First-principles data

At the GGA-PBEsol level, HgTe in P3221 shows a computed width of the largest electronic gap close to EF of 0.395 eV and a computed occupied-unoccupied gap of 0.395 eV. In experiments on HgTe (phase not stated), the band gap is 0.0 eV (zero-gap material).
According to LDA+U, Bi substituting for Ti in SrTiF6 in Fm-3m (1 in 4) has a computed width of the largest electronic gap close to EF of 2.607 eV and a computed occupied-unoccupied gap of 0.128 eV.
At the HSE level, a manganese atom occupying an yttrium lattice site in Y3ScO6 in R-3 (with 8.33% manganese) shows a computed width of the largest electronic gap close to EF of 3.290 eV, a computed occupied-unoccupied gap of 3.290 eV, a total spin magnetic moment of the cell of 4 μB and a maximum site-projected spin moment of 3.548 μB.
According to LDA, HZn2BO4 in P21 has a computed width of the largest electronic gap close to EF of 3.162 eV and a computed occupied-unoccupied gap of 3.162 eV. Measurements on it find a band gap of 5.33 eV (powder, 295 K, diffuse reflectance).
At the DD-r2SCANH level, a chlorine atom occupying a fluorine lattice site in NaInTiF6 in P312 (1 in every 18 substituted) shows a computed width of the largest electronic gap close to EF of 5.615 eV and a computed occupied-unoccupied gap of 5.615 eV.
According to PBE0, the neutral oxygen vacancy (next to 1 Ni and 1 Sb) in Ba3NiSb2O9 in P-3m1 (30-atom supercell) has a computed width of the largest electronic gap close to EF of 1.450 eV, a computed occupied-unoccupied gap of 1.450 eV, a total spin magnetic moment of the cell of 4 μB and a maximum site-projected spin moment of 1.770 μB.
According to HSE12s, the neutral magnesium vacancy (site 1 of 3) in Mg3Cd3Se4Te2 in P1 (24-atom supercell) has a computed width of the largest electronic gap close to EF of 1.817 eV, a computed occupied-unoccupied gap of 0.000 eV and a maximum site-projected spin moment of 0.532 μB.
According to DD-r2SCANH, Mg2Cd4S5Se in Cm has a computed width of the largest electronic gap close to EF of 3.430 eV and a computed occupied-unoccupied gap of 3.430 eV.
At the DD-RSH-CAM level, the neutral germanium self-interstitial in HfTi2GeO8 in Pm (24-atom supercell) shows a computed width of the largest electronic gap close to EF of 4.307 eV and a computed occupied-unoccupied gap of 4.307 eV.
According to HSE, SnGe5SeTe5 in P1 has a computed width of the largest electronic gap close to EF of 0.757 eV and a computed occupied-unoccupied gap of 0.757 eV.
According to RS-DDH, a nitrogen atom occupying an oxygen lattice site in K3WO3F3 in R3 (1 in every 9 substituted) (remark: doubtful) has a computed width of the largest electronic gap close to EF of 4.452 eV. Experimentally, undoped K3WO3F3 (phase not stated) has a band gap of 4.3 eV (single crystal, inter-band transition energy).
According to HSE, the neutral arsenic vacancy (site 3 of 4) in In2Ga3PAs4 in Cm (30-atom supercell) has a computed width of the largest electronic gap close to EF of 0.916 eV and a computed occupied-unoccupied gap of 0.000 eV.